Simulation summary

We ran r2SCAN on ZrSi2O6 [C2] and found that its computed VBM–CBM gap is 5.7 eV.
When barium fluoride [Fm-3m] (lattice parameters set to SrF2 values) is calculated with PBE (remark: doubtful; without LO-TO splitting), the ω_max(Γ) is 323 cm⁻¹. Experimentally, unstrained BaF2 (fluorite, Fm-3m) has a highest zone-centre phonon of 240.9 cm⁻¹ (single crystal, 300 K, Raman spectroscopy).
We ran r2SCAN on rock-salt HfB [Fm-3m] and found that its volume is 14 A^3/atom.
We ran r2SCAN on NbMoN2 [P63/mmc] and found that its computed VBM–CBM gap is 0.0 eV.
We ran SevenNet-0 (machine-learned potential) on InGa2AlO6 [R3] and found that its polycrystalline shear modulus in the Voigt-Reuss-Hill approximation is 72.75 GPa, its VRH Young's modulus is 192.6 GPa, its elastic modulus C11 is 318.1 GPa, its elastic modulus C12 is 155.1 GPa, its elastic modulus C13 is 108.2 GPa and its elastic modulus C33 is 274.9 GPa.
We ran HSE03 on InAlP2 [R3m] (uniaxially strained by -2.4% along [11-20]) and found that its computed minimum direct band gap is 1.964 eV. As measured, Al0.5In0.5P (alloy, F-43m) has a smallest direct gap of 2.69 eV (film, 5 K).
When InGaAlAs3 [P3m1] is calculated with PET-MAD-S 1.6 (machine-learned potential), the formation enthalpy is -0.5 eV per atom.
When ZrTiNb4N6 [C2] (pressurized to 6 GPa) is calculated with r2SCAN, the longest Ti–X distance (X = first-shell neighbor) is 2.144 Å and the relative volume change is -1.929 %.
When AlB2P3 [Cmcm] is calculated with LDA, the volume is 17 A^3/atom.
When Tl3Mn2F7 [I4/mmm] is calculated with PBE+U, the formation enthalpy is -2.5 eV per atom.
We ran PBEsol on NiCuSn8 [C222] and found that its ρ is 7.828 g/cm3, its mean nearest-neighbour (NN) spacing is 2.702 Å, its a is 6.285 Å, its b is 11.50 Å, its lattice constant c is 6.294 Å and its average nearest-neighbor distance at the 8-coordinate Cu site is 2.765 Å.
When a freestanding sheet of CoBiSbTe4 is calculated with PBEsol (remark: doubtful), the work function is 4.1 eV.